Crystal  Symmetry  Case  Theory  Result  expt.
CsSbSe2  C2/c  -  optB86b-vdW  formation energy -0.71 eV per atom  -
Li2BaAs2  Immm  -  HSEsol  volume 21.8 Å³ per atom  -
Y2ZnO2Cl4  P-4m2  -  r²SCAN+rVV10  volume 19.8 Å³ per atom  -
Sr8Fe2Sb2S7  C2/m  -  r²SCAN+rVV10  density 4.20 g/cm³; cohesive energy 4.67 eV/atom; states at Fermi level 0.097 per eV per atom  -
NaMn3Te4  P63/mmc  -  r2SCAN  density 5.56 g/cm³; cohesive energy 3.11 eV/atom; states at Fermi level 0.35 per eV per atom  -
rhombohedral CsGeCl3  R3m  gap: G0W0, wavelength: 589, thickness: 500  r²SCAN+rVV10 with independent particles and G0W0's gap, where absorption reaches 1 per μm  photon energy at which absorption reaches 1 per μm 3.39 eV  -
ScCoIn2  Cmcm  -  r2SCAN  bulk modulus 86 GPa  -
Rb2MnBr6  Fm-3m  -  r2SCAN  magnetisation μ0M in r2SCAN 0.00 T  -
Mg(ClO4)2  P21/c  -  PBEsol, quasi-harmonic to first order  mean linear thermal expansion at 300 K by PBEsol 26.8 10⁻⁶/K; mean Grüneisen parameter at 300 K by PBEsol 1.00; thermal pressure coefficient at 300 K by PBEsol 2.02 MPa/K  -
Ti2N2ICl  Pmmn  -  r2SCAN  net magnetic moment 0.00 μB per atom  -
T-La2CuO4  I4/mmm  -  r2SCAN  volume 13.5 Å³ per atom  La2CuO4 (Cmce): volume = 13.58 Å³/atom (diffraction)
BPH3F5  R3  -  r²SCAN+D4  density 2.18 g/cm³; energy above competing phases -29 meV/atom  -
Ba2CrOsO6  R3m  -  r2SCAN  density 7.62 g/cm³; cohesive energy 5.67 eV/atom  -
La3CdAlS7  P6_3  -  r²SCANh  formation energy -2.04 eV per atom  -
RbInH2  I41/amd  -  r2SCAN  volume 23.2 Å³ per atom  -
LuCrB4  Cmmm  -  r2SCAN  shear modulus 217.3 GPa; Young's modulus 486 GPa  -
TiRhAl  Pnma  -  r2SCAN  volume 14.7 Å³ per atom  -
SrHgSe2  Pnma  -  r²SCAN+rVV10  formation energy -1.28 eV per atom  -
BiCdS2Cl  Pnma  -  HSE06  calculated band gap 2.83 eV  -
Na2PdS2  Cmc2_1  -  HSEsol  formation energy -0.99 eV per atom  -
SrTa2O6  P-31m  -  r2SCAN  formation energy -3.26 eV per atom  -
CeIr2Si2  I4/mmm  -  PBE  formation energy -1.03 eV per atom  -
Pt2Te3  R-3m  no spin  optB86b-vdW  density 10.83 g/cm³; states at Fermi level 0.535 per eV per atom  -
CaNiF5  C2/c  -  r²SCAN+U  largest atomic moment 0.90 μB; magnetisation 0.00 T; lead of parallel spins over the best other order -37.2 meV per magnetic atom  -